Computed values

| Compound | Space group | System | experimental value | Method | Result |
|---|---|---|---|---|---|
| Ni2CuAl3 | P4mm | - | - | PW91 | volume 12.8 Å³/atom |
| CuGaOSe | P3m1 | - | - | DFT (PBEsol) | formation energy -0.61 eV/atom |
| ZrSb2 | Fddd | -2.25% isotropic strain within the (100) plane | unstrained ZrSb2 (Pnnm): volume = 24.13 Å³/atom (diffraction) | MACE-MPA-0 (machine-learned potential) | volume 22.4 Å³/atom |
| InBNP | P3m1 | - | - | DFT (PBE) | formation energy -0.11 eV/atom |